HISS predicts that AlCu2Pt(100) surface (I-4m2, no. 119) (7.5 Å film) has a computed VBM–CBM gap of 0.00 eV.
DFT-LDA predicts that Fe2Sr2BaO6(101) surface (I4/mmm, no. 139) (7.6 Å film) (remark: not the ground state) has a computed VBM–CBM gap of 0.00 eV.
GGA-PBEsol predicts that MoTiC(11-20) surface (R3m, no. 160) (9.1 Å film) has a computed VBM–CBM gap of 0.00 eV.
HSE06+D3 predicts that HgSnSe2 (R3m, no. 160) has a computed VBM–CBM gap of 0.90 eV.
GGA-PBEsol predicts that GaNiFeMn(110) surface (F-43m, no. 216) (6.0 Å film) (remark: doubtful) has a computed VBM–CBM gap of 0.00 eV.
HSEsol gives GaZnTi(11-20) surface (P-6m2, no. 187) (8.4 Å film) a computed VBM–CBM gap of 0.00 eV.
HSEsol gives a film with its surfaces parallel to the (110) planes of PdBaS2 (about 11 Å thick) a computed VBM–CBM gap of 1.49 eV.
DFT-LDA gives CuTiB(001) surface (Cmcm, no. 63) (7.5 Å film) a computed VBM–CBM gap of 0.00 eV.
optPBE-vdW predicts that rubidium permanganate (Pnma, no. 62) has a computed VBM–CBM gap of 2.24 eV.
HSE06 hybrid DFT predicts that GaAlRh4FeAg (I-4m2, no. 119) has a computed VBM–CBM gap of 0.00 eV.
HSE06 hybrid DFT gives NbAg6SbSe6Te2 (R3m, no. 160) a computed VBM–CBM gap of 1.55 eV.
r²SCAN+SOC gives the (010) surface of Li2TlCl3 (Immm) (12.8 Å film) a computed VBM–CBM gap of 3.52 eV.
HSE06 hybrid DFT gives YGeS(101) surface (P4/nmm, no. 129) (6.9 Å film) a computed VBM–CBM gap of 1.33 eV.
sX-LDA gives the (11-20) surface of SrAuP (P63/mmc) (6.5 Å film) a computed VBM–CBM gap of 0.22 eV.
rVV10 gives a sheet of CoTeI (Pmmn) (1 layer) a computed VBM–CBM gap of 0.00 eV.
HSE06 hybrid DFT predicts that Ga3Ta4Hf4Si (P2, no. 3) has a computed VBM–CBM gap of 0.00 eV.
HSE06 hybrid DFT gives Heusler GaNi2Hf(110) surface (8.5 Å film) a computed VBM–CBM gap of 0.00 eV.
HSE06 hybrid DFT gives Ag2GeS3(100) surface (Imm2, no. 44) (5.7 Å film) a computed VBM–CBM gap of 1.91 eV. Experimentally, Ag2GeS3 (Cmc21) has an optical gap of 2.04 eV (extrapolated as for an indirect gap, at an unstated temperature, by diffuse reflectance, on a polycrystalline sample).
HSEsol gives a (11-20) film of Ca2SF2 (about 10 Å thick (on the ordered crystal's own axes), with Pb for the outermost Ca) a computed VBM–CBM gap of 3.07 eV.
rVV10 predicts that an isolated sheet of AlInCl6 (C2, no. 5) (3 layers) has a computed VBM–CBM gap of 3.41 eV.
GGA-PBEsol gives a film with its surfaces parallel to the (110) planes of AgAu8 (about 12 Å thick ({100} on the underlying cubic axes)) a computed VBM–CBM gap of 0.00 eV.
HSE12s+SOC predicts that Ga2PdHf(100) surface (Pnma, no. 62) (9.8 Å film) has a computed VBM–CBM gap of 0.00 eV.
HSEsol gives a film with its surfaces parallel to the (110) planes of Co2TiSi (about 8 Å thick, with Fe for the outermost Co) a computed VBM–CBM gap of 0.00 eV.
BEEF-vdW predicts that Cs2PbCl2IBr (Fmm2) has a computed VBM–CBM gap of 2.79 eV.